{"formula": "delafossite copper gallium oxide", "sg": "R-3m, No. 166", "xc": "r2SCAN meta-GGA", "density ρ [g/cc]": 6.30, "formation energy with respect to competing phases [meV atom⁻¹]": -16, "cohesive energy (E_coh) [eV per atom]": 4.61, "observed": "density 6.034 g/cm³ (X-ray)"}
{"formula": "Y3Pd9B2", "sg": "P4/mmm", "xc": "r2SCAN meta-GGA", "transport spin polarization (negative if minority spins dominate) [%]": 0.0, "lowest plasma frequency ω_p along any direction [eV]": 2.20, "largest principal value of the plasma frequency tensor [eV]": 3.44, "resistivity–mean free path product [10⁻¹⁶ Ω m²]": 17.9, "(ρλ)_min (best transport axis) [10⁻¹⁶ Ω m²]": 15.0, "product of bulk resistivity and mean free path along the least favourable axis [10⁻¹⁶ Ω m²]": 29.4}
{"formula": "AlPdMgSc", "sg": "F-43m, No. 216", "xc": "DFT (PBEsol)", "net magnetization [μB per atom]": 0.00}
{"formula": "Ga₅In₄Cs₃", "sg": "I-4m2, No. 119", "xc": "r2SCAN meta-GGA", "calculated Kane energy E_P of the lowest direct interband transition [eV]": 1.44, "calculated blueshift of the optical absorption onset from the electronic band gap [eV]": 0.22}
{"formula": "Tl2SiF6", "sg": "Fm-3m", "case": "gap: HSE06, wavelength: 589, thickness: 500", "xc": "an independent-particle absorption spectrum (r²SCAN, shifted to HSE06's gap)", "remark": "on HSE06's gap", "linear absorption coefficient at a wavelength of 589 nm [per μm]": 0.00, "photovoltaic efficiency limit for an absorber thickness of 500 nm [%]": 0.0, "n(589 nm)": 1.66, "Δn(589 nm)": 0.000, "Abbe value": 41.0, "observed": "refractive index 1.546 (powder, at 589 nm, grain immersion in white light)"}
{"formula": "YSI", "sg": "Pmmn, No. 59", "xc": "r²SCAN+rVV10", "density ρ [g/cc]": 4.03, "formation energy with respect to competing phases [meV atom⁻¹]": -9, "cohesive energy (E_coh) [eV per atom]": 5.04, "observed": "YSI (hexagonal): density 4.03 g/cm³ (X-ray density)"}
{"formula": "tin monoselenide", "sg": "Pmn2₁, No. 31", "xc": "r2SCAN meta-GGA", "electron density-of-states effective mass [mₑ]": 0.40, "effective electron mass m_n* in the direction of lowest mass [mₑ]": 0.16, "electron effective mass in the heaviest direction [mₑ]": 0.65, "CB to CB+1 separation ΔE at the CBM k-point [eV]": 0.67, "hole density-of-states effective mass [mₑ]": 1.91, "lowest hole effective mass in any crystal direction [mₑ]": 0.21, "observed": "SnSe (orthorhombic, Pnma): hole mass 0.15 m_e (density-of-states)"}
{"formula": "RbPdP", "sg": "P4/nmm", "xc": "r2SCAN meta-GGA", "r2SCAN resistivity of a square wire of width 8 nm at 300 K [uOhm cm]": 68.7}